r²SCAN run on Cs2MgH4 (I4/mmm), -1.2% biaxial strain in the (100) plane (remark: without LO-TO splitting) finished: highest zone-center phonon = 1072 cm-1
rVV10 run on CrF6 (R-3) (remark: without LO-TO splitting) finished: highest zone-center phonon = 675 cm-1
r²SCAN run on Ir1 Pd1 Si1 (F-43m) (remark: without LO-TO splitting) finished: highest zone-center phonon = 363 cm-1
r²SCAN run on LaTaO4 (Cmc21), +1% uniaxial strain along [010] (remark: without LO-TO splitting) finished: highest zone-center phonon = 829 cm-1 [expt.: unstrained LaTaO4 (P21/c): highest zone-centre phonon = 832 cm⁻¹ (polycrystal, 97.5% dense, infrared reflectivity fit)]
HSE run on BaAu2In (R-3m) (remark: without LO-TO splitting) finished: highest zone-center phonon = 143 cm-1
GGA-PBEsol run on As2 Br1 O4 Sm1 (P4/mmm) (remark: without LO-TO splitting) finished: highest zone-center phonon = 513 cm-1
HSE run on Mg3 Mn3 Se4 Te2 (P3m1), ε_biax = +1% in the (0001) plane (remark: not the ground state; without LO-TO splitting) finished: highest zone-center phonon = 305 cm-1
GGA-PBEsol run on zincblende AlAs, [001], [110] shear strain component = +1.5% (remark: without LO-TO splitting) finished: highest zone-center phonon = 355 cm-1 [expt.: unstrained AlAs (zinc blende, F-43m): highest zone-centre phonon = 363 cm⁻¹ (Raman)]
r²SCAN run on Cl6 Ga1 Mg1 Tl1 (P312) (remark: without LO-TO splitting) finished: highest zone-center phonon = 306 cm-1
GGA-PBEsol run on Br4 Hf1 I2 Rb2 (C2/m), cell parameters taken from Rb2TiBr4I2 (remark: without LO-TO splitting) finished: highest zone-center phonon = 200 cm-1
GFN1-xTB (tight binding) run on Al1 B1 Ga1 In1 P4 (Pm) (remark: without LO-TO splitting) finished: highest zone-center phonon = 531 cm-1
HSE run on Hf1 Nb2 (Cmmm) (remark: without LO-TO splitting) finished: highest zone-center phonon = 217 cm-1
GFN1-xTB (tight binding) run on ordered InP0.5As0.25Sb0.25 (P3m1), (0001) biaxial strain, ε∥ = -3%, ε⊥ = 0 (remark: without LO-TO splitting) finished: highest zone-center phonon = 369 cm-1
GGA-PBEsol run on Al7 As3 P2 Sb2 (R3m), (10-10) biaxial strain, ε∥ = +3%, ε⊥ = 0 (remark: without LO-TO splitting) finished: highest zone-center phonon = 409 cm-1
PET-MAD-S 1.6 (machine-learned potential) run on Al3 B2 P5 (R3m) (remark: without LO-TO splitting) finished: highest zone-center phonon = 709 cm-1
GFN1-xTB (tight binding) run on ordered W0.75Mo0.25Se2 (P-6m2), ε_biax = -2.4% in the (0001) plane (remark: doubtful: it relaxed to a cell whose proportions differ from the given one's by over 8%; without LO-TO splitting) finished: highest zone-center phonon = 318 cm-1